Computed values

When MgCuO₂ (Pmn2₁) is calculated with SevenNet-0 (machine-learned potential), the formation enthalpy is -1.5 eV per atom. When beta-NiZn (Pm-3m) is calculated with LAK, the formation enthalpy is -0.2 eV per atom. When Nd₃FeCo₈Cd₆ (Cmmm) is calculated with DFT-PBE, the formation enthalpy is 0.1 eV per atom. When ordered AlAs₀.₂₅Sb₀.₇₅ (P3m1) is calculated with rSCAN (remark: doubtful: it includes the strain energy of another functional's geometry), the formation enthalpy is -0.3 eV per atom. We ran DFT-PBEsol on Sb2Se5 (Fdd2) and found that its formation enthalpy is 0.0 eV per atom. When GeSi₂C₃ (P3m1) is calculated with DFT-PBE, the formation enthalpy is 0.1 eV per atom. We ran DFT-PBE on Fe₃NiB₄ (Pmn2₁) (remark: doubtful: it includes the strain energy of another functional's geometry) and found that its formation enthalpy is -0.3 eV per atom. We ran DFT (LDA) on AuLi2AsS4 (P-42m) and found that its formation enthalpy is -0.6 eV per atom. When LiLaO₂ (C2/m) is calculated with DFT-PBEsol, the formation enthalpy is -2.8 eV per atom. When ordered W₀.₂₅Mo₀.₇₅S₂ (P-6m2) is calculated with rVV10+SOC (remark: doubtful: it includes the strain energy of another functional's geometry), the formation enthalpy is -0.9 eV per atom. When HfTaNb4N6 (Pm) is calculated with DFT-PBEsol (remark: doubtful: it relaxed to a cell whose proportions differ from the given one's by over 8%), the formation enthalpy is -1.4 eV per atom. When Ag₂PbSnS₄ (C2/m) is calculated with DFT-PBEsol, the formation enthalpy is -0.3 eV per atom. When Ca₆BiPbN₂ (Fm-3m) is calculated with DFT-PBEsol, the formation enthalpy is -1.0 eV per atom. When SiTeBr₂ (C2/m) is calculated with PET-OMat-S (machine-learned potential) (remark: doubtful: it includes the strain energy of another functional's geometry), the formation enthalpy is -0.1 eV per atom. We ran rSCAN on cubic boron phosphide and found that its formation enthalpy is -0.5 eV per atom. In experiments on it, the formation enthalpy is -115 kJ/mol (give or take 0.024, from β-rhombohedral boron and white phosphorus, at 298 K, by fluorine combustion calorimetry). We ran DFT-PBE on GeO2 (Pa-3) and found that its formation enthalpy is -1.4 eV per atom. Experimentally, GeO2 (phase not stated) has a formation enthalpy of -580 kJ/mol (298 K).